Shear modulus: theory against experiment

YbAl3 (Pm-3m): calculated: DFT (PBEsol) 68 GPa; DFT (r2SCAN) 71.7 GPa | experiment: 73.6 GPa (polycrystal, 295 K, resonant ultrasound spectroscopy)
Ruddlesden–Popper SrDy2Al2O7: calculated: DFT (r2SCAN) 121 GPa | experiment: 109 GPa (polycrystal, sound velocity)
Ba-I: calculated: DFT (r2SCAN) 6.06 GPa; DFT-LDA 6.73 GPa; DFT (PBEsol) 6.35 GPa | experiment: 4.9 GPa (bcc); 4.8 GPa (bcc (A2), 298 K); 5 GPa
hcp Y (P63/mmc): calculated: DFT (PBEsol) 26.77 GPa; hybrid DFT (HSE06) 31.1 GPa; DFT (PBE) 25.67 GPa | experiment: 25.5 GPa (α); 25.6 GPa (CRC handbook value); 25.4 GPa (low reliability); 25 GPa (polycrystal, 298 K)
orthorhombic CaTiO3: calculated: hybrid DFT (HSE06) 116 GPa; DFT (r2SCAN) 113 GPa; r²SCAN+rVV10 114 GPa | experiment: 106 GPa (ultrasonic interferometry); 104 GPa (perovskite, isotropic aggregate value); 105.5 GPa (polycrystal, pulse-echo ultrasonics)
Bi12SiO20 (I23): calculated: hybrid DFT (HSE06) 25 GPa; PBE0 26 GPa; DFT (PBE) 25.2 GPa | experiment: 33 GPa
alpha-Mg3Bi2: calculated: PBE0 15.6 GPa; DFT-LDA 16.96 GPa; DFT (r2SCAN) 17 GPa | experiment: 13.4 GPa (resonant ultrasound spectroscopy)
RbCaF3 (Pm-3m): calculated: PBE0 28.2 GPa; DFT (r2SCAN) 29.79 GPa; DFT (PBE) 26.2 GPa | experiment: 27.28 GPa (perovskite, 298 K, Hill average of measured single-crystal constants, ultrasonic pulse)